First-principles data

1. tetragonal ordered Hf0.5Zr0.5O2 [I4_1/a, no. 88]: r2SCAN lattice constant a 5.066 Å, lattice constant c 10.40 Å, density 8.302 g/cm³, mean distance to the nearest neighbour 2.052 Å, shortest distance from Zr to another atom 2.082 Å
2. cubic ordered Mg0.75Cd0.25O [Pm-3m, no. 221]: LAK mean electron effective mass 0.29 m_e
3. orthorhombic Ba2FeVO6 [Pmm2, no. 25], -0.8% axial strain in the [100] direction: MACE-MPA-0 (machine-learned potential) (remark: doubtful: it relaxed to a cell whose proportions differ from the given one's by over 8%) volume 13.6 Å³/atom
4. 4H-Ag [P6_3/mmc, no. 194], relaxed from P63/mmc: EAM (force field) elastic Debye temperature 219.8 K; vs expt.: Ag (phase not stated): Debye temperature 225 K (bulk value, not surface)
5. trigonal W2MoReS8 [P3m1, no. 156], sheared by +4.5% between the [1-100] and [0001] axes: r2SCAN+D3(BJ) mean distance to the nearest neighbour 2.397 Å, shortest distance from W to its first shell of neighbours 2.404 Å, longest distance from W to its first shell of neighbours 2.409 Å
6. double perovskite Ba2ZnMoO6, (001)-plane biaxial strain: -1.5%: MACE-MPA-0 (machine-learned potential) volume 13.8 Å³/atom
7. TiO2-II [Pbcn]: vdW-DF calculated band gap 2.54 eV; vs expt.: TiO2 (Pbcn): band gap 3.18 eV (powder, nanostructure, valence-loss EELS and UV-VIS diffuse reflectance)
8. monoclinic ordered Ca0.5Ba0.5Hf0.5Zr0.5O3 [Pm, no. 6], +3% axial strain in the [100] direction: SevenNet-0+D3(BJ) (machine-learned potential) volume 14.5 Å³/atom
9. orthorhombic ordered Sr3Si0.5Ge0.5O [Pmma, no. 51], Pmma ordering, 67% unlike pairs: MACE-MPA-0 (machine-learned potential) volume 25.7 Å³/atom
10. rhombohedral NaMo6Se8 [R-3, no. 148], (0001)-plane biaxial strain: -2.4%: PBEsol volume 19.6 Å³/atom; vs expt.: unstrained NaMo6Se8 (R-3): volume 20.66 Å³/atom (300 K, diffraction)
11. hexagonal TaAlCo6 [P-6m2, no. 187]: MACE-MPA-0 (machine-learned potential) shear modulus (Hill average) 65.19 GPa, Young's modulus (Hill average) 176.1 GPa, elastic constant C11 292.1 GPa, elastic constant C12 184.9 GPa, elastic constant C13 118.2 GPa, elastic constant C33 344.0 GPa
12. filled skutterudite NaFe4Sb12, (001)-plane biaxial strain: +4.5%, cell clamped out of plane: PBE density of states within about 0.4 eV of the Fermi level 0.699 states/eV per atom, spin polarisation near the Fermi level -63.66 %, largest spin moment on one atom 0.962 μB, energy relative to the unstrained cell 51.01 meV/atom, mean in-plane stress, positive in tension 7.051 GPa; vs expt.: unstrained NaFe4Sb12 (Im-3): ordered moment 0.25 μB (for Fe)
13. trigonal KMgYH6 [P3m1, no. 156]: r2SCAN hole mass (harmonic mean over directions) 0.432 m_e
14. rhombohedral AuCuI2 [R3m, no. 160]: PBEsol calculated smallest direct gap 0.258 eV
15. In5Cl9 [R-3c], at 1.5 GPa: HSE06@PBE calculated band gap 3.45 eV
16. Ga2PAs [Cm]: PBEsol lattice constant a 13.00 Å, lattice constant b 3.924 Å, lattice constant c 6.792 Å, density 4.777 g/cm³, mean distance to the nearest neighbour 2.378 Å, β of the conventional cell 100.1 °
17. tetragonal BaH2GeO4 [I-42d, no. 122]: LDA calculated band gap 4.20 eV
18. cubic MoF6 [Im-3m, no. 229]: HSE06 calculated smallest direct gap 6.083 eV
19. orthorhombic Mg2SnSe3 [Immm, no. 71]: MACE-MPA-0+D3(BJ) (machine-learned potential) shear modulus (Hill average) 29.96 GPa, Young's modulus (Hill average) 77.30 GPa, Poisson's ratio (Hill average) 0.290, longitudinal speed of sound in a polycrystal 4.516 km/s, transverse speed of sound in a polycrystal 2.456 km/s, elastic Debye temperature 288.9 K
20. tetragonal FePtNi6 [P4/mmm, no. 123], sheared by +3.38% between the [100] and [001] axes: PBE density of states within about 0.2 eV of the Fermi level 1.181 states/eV per atom, spin polarisation near the Fermi level -65.18 %, largest spin moment on one atom 2.898 μB
21. trigonal InB2N2P [P3m1, no. 156]: r2SCAN+D3(BJ) formation energy -0.50 eV/atom
22. monoclinic Al6P2As3Sb [Cm, no. 8], +0.8% axial strain in the [001] direction: GFN1-xTB (tight binding) volume 22.1 Å³/atom
23. rhombohedral NaAl2As2 [R-3m, no. 166]: rev-vdW-DF2 density 3.364 g/cm³, mean distance to the nearest neighbour 2.583 Å, lattice constant a 3.933 Å, lattice constant c 25.06 Å, mean distance from the Al site to its 3 nearest neighbours 2.463 Å
24. BaCaZr2O6 [Fm-3m]: PBEsol shear modulus (Hill average) 94.17 GPa, Young's modulus (Hill average) 237.3 GPa, elastic constant C11 336.7 GPa, elastic constant C12 78.91 GPa, elastic constant C44 76.18 GPa